DFT results

In3AlSb4 (Pmm2) was studied in PBEsol, where its cell parameter a equals 4.535 Å, its b-axis length equals 9.069 Å, its lattice constant c equals 6.386 Å, its density ρ equals 5.428 g cm⁻³, its average nearest-neighbor distance equals 2.737 Å and its minimum first-shell distance around In equals 2.798 Å.

Within PBE+D3(BJ), trigonal MoReSSe3 (P3m1) is found to have a cell parameter a of 3.239 Å, a lattice constant c of 12.43 Å, a density ρ of 8.106 g cm⁻³ and an average nearest-neighbor distance of 2.476 Å.

Within PBE, a sheet of CuAlAsI is found to have a cell parameter a of 4.086 Å, an average nearest-neighbor distance of 2.488 Å, a z_max − z_min of the atomic positions of 4.003 Å, a minimum first-shell distance around As of 2.317 Å and a longest As bond length in the first coordination shell of 2.419 Å.

trigonal La3Mn4Si6 (P-3m1) was studied in PBE, where its cell parameter a equals 4.014 Å and its lattice constant c equals 18.60 Å.

Within PBE, HfV2MoN4 (P2/m) (-1.6% biaxial strain in the (001) plane) is found to have a cell parameter a of 4.883 Å, a b-axis length of 2.840 Å, a lattice constant c of 5.600 Å, a density ρ of 9.244 g cm⁻³, an average nearest-neighbor distance of 2.126 Å and a minimum first-shell distance around V of 2.119 Å.

hexagonal Co6MgP4 (P-6m2) was studied in r2SCAN, where its cell parameter a equals 6.501 Å, its lattice constant c equals 3.337 Å, its density ρ equals 6.824 g cm⁻³ and its average nearest-neighbor distance equals 2.252 Å. In the lab, it shows a = 6.609, c = 3.38 Å (X-ray diffraction).

high tridymite (O2Si) (biaxial ε_∥ = +1%, (0001) plane) was studied in PBEsol, where its cell parameter a equals 5.312 Å, its lattice constant c equals 8.520 Å, its density ρ equals 1.917 g cm⁻³, its average nearest-neighbor distance equals 1.615 Å, its minimum first-shell distance around Si equals 1.610 Å and its longest Si bond length in the first coordination shell equals 1.619 Å. When unstrained O2Si (high tridymite, P63/mmc) is measured, the density is 2.2 g/cm³ (high-temperature form). When unstrained O2Si (high-tridymite, hexagonal, P63/mmc) is measured, a = 5.03, c = 8.22 Å.

hexagonal Ni8Sn4Sr3 (P63mc) was studied in PBE, where its cell parameter a equals 9.115 Å and its lattice constant c equals 7.696 Å.

Cs2SnBr3I3 (R3m) was studied in r2SCAN, where its cell parameter a equals 8.168 Å, its lattice constant c equals 19.65 Å, its density ρ equals 4.409 g cm⁻³, its average nearest-neighbor distance equals 3.022 Å, its minimum first-shell distance around Br equals 2.640 Å and its longest Br bond length in the first coordination shell equals 2.640 Å.

orthorhombic CoGeMn (Pnma) was studied in PBE, where its cell parameter a equals 5.827 Å, its b-axis length equals 3.784 Å and its lattice constant c equals 7.074 Å. Experimentally, it has a = 5.919, b = 3.813, c = 7.062 Å (1.2 K, neutron powder diffraction, on the paper's own axes).

A 2D sheet of BrIOV was studied in PBE (remark: doubtful), where its cell parameter a equals 3.797 Å.

Within PBE, FeMoAs2 (Pmn21) (-3% biaxial strain in the (100) plane) is found to have a cell parameter a of 3.460 Å, a b-axis length of 5.635 Å, a lattice constant c of 6.153 Å, a density ρ of 8.351 g cm⁻³, an average nearest-neighbor distance of 2.446 Å and a minimum first-shell distance around Mo of 2.425 Å.

tetragonal Ce2CuS4 (I4/mmm) was studied in PBEsol, where its cell parameter a equals 4.367 Å, its lattice constant c equals 14.74 Å, its density ρ equals 5.578 g cm⁻³ and its average nearest-neighbor distance equals 2.486 Å.

Within PBE, rhombohedral B6DyMn12 (R-3m) is found to have a cell parameter a of 9.535 Å and a lattice constant c of 7.457 Å.

Within PBE, monoclinic La2LuO6Y (P21/c) is found to have a cell parameter a of 5.862 Å, a b-axis length of 6.059 Å, a lattice constant c of 10.31 Å, a density ρ of 7.023 g cm⁻³, an average nearest-neighbor distance of 2.251 Å and a β (conventional cell) of 124.5 deg.

Within r2SCAN, trigonal N4Nb2TaV (P3m1) (ordered, space group P3m1, 9% unlike pairs) is found to have a cell parameter a of 2.907 Å, a lattice constant c of 11.28 Å, a density ρ of 9.525 g cm⁻³ and an average nearest-neighbor distance of 2.179 Å.